Simulation summary

[r²SCAN] MnFe3Co2Ni2 (Amm2) (remark: doubtful: it includes the strain energy of another functional's geometry): formation energy = 0.0 eV/atom
[LAK] In2YRbI6 (R3, No. 146) (remark: doubtful: it includes the strain energy of another functional's geometry): formation energy = -1.4 eV/atom
[MACE-MPA-0+D3(BJ) (machine-learned potential)] indium tellurate (Cmce, No. 64): formation energy = -1.4 eV/atom
[GGA-PBEsol] ordered Sn0.4Ge0.6Te (Immm, No. 71): formation energy = -0.2 eV/atom
[GGA-PBEsol] β-strontium disilicide (I41/amd, No. 141): formation energy = -0.4 eV/atom; vs expt.: formation enthalpy = -120.9 kJ/mol (298 K, Knudsen effusion mass spectrometry and weight loss)
[SevenNet-0 (machine-learned potential)] cesium bifluoride (P63/mmc, No. 194): formation energy = -2.3 eV/atom; vs expt.: CsHF2 (I4/mcm): formation enthalpy = -923.8 kJ/mol (single crystal, 298 K)
[r²SCAN] Al2CoNi2MnTi2 (P-4m2, No. 115) (remark: doubtful: it includes the strain energy of another functional's geometry): formation energy = -0.5 eV/atom
[MACE-MPA-0 (machine-learned potential)] ZnCaPH (P63mc, No. 186): formation energy = -0.7 eV/atom
[PET-OMat-S (machine-learned potential)] Ta2Mn2CSi2 (I4/mmm, No. 139): formation energy = -0.4 eV/atom
[LDA] LaIrAl6 (P4/mmm): formation energy = -0.5 eV/atom
[SevenNet-0 (machine-learned potential)] Sn3Cu7Ni2 (P3m1, No. 156): formation energy = 0.0 eV/atom
[r²SCAN] Pd3Pt3ScY5 (Imm2, No. 44): formation energy = -1.1 eV/atom
[GGA-PBEsol] Ge4Sn4S2Te5Se (P2/m, No. 10): formation energy = -0.2 eV/atom
[rMS-RPBEl] cesium metaarsenite (P3121, No. 152): formation energy = -1.3 eV/atom
[PET-OMat-S (machine-learned potential)] RhCo2Fe (C2/m, No. 12): formation energy = 0.0 eV/atom
[r²SCAN+D3(BJ)] CClN (R3m, No. 160): formation energy = 0.3 eV/atom